Simulation summary

* zincblende aluminum phosphide: r2SCAN meta-GGA e-ph coupling parameter for 0.1 doped holes per atom using the r²SCAN functional 0.40, ω_log (r2SCAN, 0.1 holes/atom) 22.9 meV, T_c (anisotropic, r2SCAN, 0.1 holes/atom) 0.9 K, r2SCAN-calculated critical temperature for superconductivity at a hole doping level of 0.1 per atom 0.9 K
* Tl4GeO4 (space group I-4): evGW0 calculated band gap E_g 3.51 eV
* fluorite-type strontium fluoride: HSE06 hybrid DFT calculated smallest direct gap 9.12 eV
* ThHfN2 (space group R-3m): r2SCAN meta-GGA minimum plasma energy over polarizations 4.17 eV, flat-surface solar absorptance 32 %, −Re(ε)/Im(ε) at a wavelength of 633 nm 1.77, spectral reflectance at 633 nm 78 %, T_vis (daylight, 10 nm thick film) 58 %, polarization contrast in reflectance at 633 nm 5 points
* Cs3Na2TaO5 (space group P-1): HSE06 hybrid DFT calculated band gap E_g 4.16 eV
* anatase TiO2 (space group I41/amd): r2SCAN meta-GGA (remark: without LO-TO splitting) ω_max(Γ) 631 cm⁻¹; vs measured: highest zone-centre phonon = 639 cm⁻¹ (anatase, powder, Raman)
* thorium disulfide (space group P-62m): r2SCAN meta-GGA formation enthalpy -2.29 eV/atom; vs measured: ThS2 (orthorhombic, Pnma): formation enthalpy = -627 kJ/mol
* Hg3SnF6 (space group P-1): r2SCAN+rVV10 volume 17.1 Å³/atom
* ordered K0.5Na0.5Cl (space group R-3m): HSE06 hybrid DFT calculated smallest direct gap 6.54 eV
* Cu9Ga13S24 (space group P-4): HSE06+D3 formation enthalpy -0.74 eV/atom
* LiAgBeF4 (space group I-4): an independent-particle absorption spectrum (r2SCAN+rVV10, shifted to HSE06's gap) (remark: by direct transitions alone, 0.69 eV above the indirect gap) photon energy at α = 1 × 10⁴ cm⁻¹ 5.65 eV
* magnesium bismuthate (space group P42/mnm): Boltzmann equation in r2SCAN ratio of coherence conductivity κ_c to total lattice thermal conductivity κ_L at 300 K (BTE with the r2SCAN functional) 2 %, isotropic average of the lattice thermal conductivity at 300 K at the r2SCAN level 13.2 W/mK, max-to-min anisotropy ratio of the phonon thermal conductivity at 300 K from r²SCAN BTE calculations 1.01, lattice thermal conductivity along the least conductive direction at 300 K (BTE, r2SCAN) 13.14 W/mK, mean ratio of phonon line width to phonon frequency at 300 K (DFT-BTE, r2SCAN) 1.2 %
* ordered Hf0.5Zr0.5Cl (space group R3m): r2SCAN+rVV10 formation enthalpy -1.56 eV/atom
* RbMoO3 (space group Pm-3m): r2SCAN meta-GGA volume 12.5 Å³/atom
* CaVB4 (space group P6/mmm): DFT (PBEsol) magnetic moment 0.00 μ_B/atom
* CsCu3O2 (space group P-3m1): HSE06 hybrid DFT calculated band gap E_g 2.79 eV